Crystal; Space group; Case; Functional; Remark; Result; measured
Ag2HgI4; P-42m; -; r²SCAN; -; "theoretical largest energy gap near the Fermi level 1.438 eV; theoretical occupied-unoccupied gap 1.438 eV"; Ag2HgI4 (I-4): band gap 2.45 eV (nanostructure, diffuse reflectance)
InS; Pnnm; -; r²SCAN; -; "theoretical largest energy gap near the Fermi level 1.783 eV; theoretical occupied-unoccupied gap 1.783 eV"; band gap 2.11 eV (orthorhombic, single crystal, 10 K, optical absorption)
chalcostibite CuS2Sb; Pnma, no. 62; substitutional vanadium impurity at the antimony site, 1 out of 8; TPSSh; doubtful; theoretical largest energy gap near the Fermi level 0.868 eV; CuS2Sb (Pnma): optical gap 1.5 eV (surface oxidised to antimony oxide, optical measurements)
CoNi2Rb2S4; Fmmm, no. 69; neutral cobalt vacancy (V_Co), 36-atom host supercell; r2SCANh; doubtful; theoretical largest energy gap near the Fermi level 0.811 eV; -
SrV4O10; P-1; -; HSE06; doubtful; theoretical largest energy gap near the Fermi level 2.686 eV; -
MgO6V2Zr; R3, no. 146; neutral fluorine interstitial (F_i), 40-atom host supercell; r2SCAN+rVV10; doubtful: the run may have ended in a false, metastable or unconverged electronic or spin state; "theoretical largest energy gap near the Fermi level 0.532 eV; theoretical occupied-unoccupied gap 0.017 eV"; -
ordered AgTe0.5S0.5; Pc, no. 7; neutral sulfur vacancy (V_S), 32-atom host supercell; HSE06; -; "theoretical largest energy gap near the Fermi level 1.122 eV; theoretical occupied-unoccupied gap 1.122 eV"; -
Cd2HgMg3S6; P3m1, no. 156; -; AM05; -; "theoretical largest energy gap near the Fermi level 1.130 eV; theoretical occupied-unoccupied gap 1.130 eV"; -
As5Ga3In3P; Cm, no. 8; substitutional zinc impurity at the gallium site (Zn_Ga) (site 2 of 3), 1 out of 9; r²SCAN; -; "theoretical largest energy gap near the Fermi level 0.480 eV; theoretical occupied-unoccupied gap 0.000 eV"; -
La4O12Ti3; R-3, no. 148; -; DD-PBE0; -; "theoretical largest energy gap near the Fermi level 4.759 eV; theoretical occupied-unoccupied gap 4.759 eV"; band gap 3.95 eV (powder, diffuse reflectance onset)
Hf3ZrS8; -; sheet; N12-SX; -; "theoretical largest energy gap near the Fermi level 2.155 eV; theoretical occupied-unoccupied gap 2.155 eV"; -
cation-ordered rock salt Li3NbO4; -; substitutional tin impurity at the niobium site (Sn_Nb), 1 out of 4; LDA+U; -; "theoretical largest energy gap near the Fermi level 3.796 eV; theoretical occupied-unoccupied gap 0.000 eV"; -
AsGa5In3P7; Pmm2, no. 25; -; HSE06; -; "theoretical largest energy gap near the Fermi level 1.706 eV; theoretical occupied-unoccupied gap 1.706 eV"; -
Au2Cl2Se; P-1, no. 2; substitutional bismuth impurity at the selenium site (Bi_Se), 25% Bi doping; SCAN+rVV10; -; "theoretical largest energy gap near the Fermi level 0.428 eV; theoretical occupied-unoccupied gap 0.000 eV"; -
LaLuNb2O8; P2, no. 3; neutral oxygen vacancy (V_O) (site 2 of 4), 24-atom host supercell; DSH; -; "theoretical largest energy gap near the Fermi level 3.160 eV; theoretical occupied-unoccupied gap 2.587 eV"; -
Sr2CuSi2O7; P-421m; -; HSE06; -; "theoretical largest energy gap near the Fermi level 3.704 eV; theoretical occupied-unoccupied gap 3.704 eV; maximum local spin moment 0.789 μB"; -
B3Ca4O10Sm; Cm, no. 8; substitutional lanthanum impurity at the calcium site (La_Ca) (site 1 of 2), 1 out of 8; PBEsol; -; "theoretical largest energy gap near the Fermi level 0.864 eV; theoretical occupied-unoccupied gap 0.000 eV"; -
Br3CsIn; I4/mmm, no. 139; substitutional mercury impurity at the indium site (Hg_In) (site 1 of 2), 1 out of 6; HSE06; -; "theoretical largest energy gap near the Fermi level 0.226 eV; theoretical occupied-unoccupied gap 0.000 eV"; -
AgLaOSe; P4/nmm, no. 129; neutral lanthanum self-interstitial (La_i), 32-atom host supercell; HSE06; -; "theoretical largest energy gap near the Fermi level 2.362 eV; theoretical occupied-unoccupied gap 0.000 eV; total spin moment per cell 1 μB; maximum local spin moment 0.162 μB"; -
GeO5Sn3; P21, no. 4; neutral oxygen vacancy (V_O) (site 2 of 5), 36-atom host supercell; TASK; -; "theoretical largest energy gap near the Fermi level 2.394 eV; theoretical occupied-unoccupied gap 2.394 eV"; -
I6RbScTl2; R3, no. 146; -; LDA; -; "theoretical largest energy gap near the Fermi level 2.183 eV; theoretical occupied-unoccupied gap 2.183 eV"; -
ordered Sn0.125Ge0.875Se; Pm, no. 6; neutral selenium vacancy (V_Se) (site 5 of 8), 32-atom host supercell; r2SCANh; -; "theoretical largest energy gap near the Fermi level 0.918 eV; theoretical occupied-unoccupied gap 0.918 eV"; -
Al4GaIn3N8; P3m1, no. 156; substitutional phosphorus impurity at the nitrogen site (P_N) (site 2 of 8), 1 out of 32; HSE06; -; "theoretical largest energy gap near the Fermi level 1.138 eV; theoretical occupied-unoccupied gap 1.138 eV"; -
CrCu2GaO4; C2/m, no. 12; -; SOGGA; -; "theoretical largest energy gap near the Fermi level 1.038 eV; theoretical occupied-unoccupied gap 1.038 eV"; CuGa0.5Cr0.5O2 (alloy, rhombohedral delafossite, R-3m): band gap 2.86 eV (film, 10 K, UV-Vis transmittance)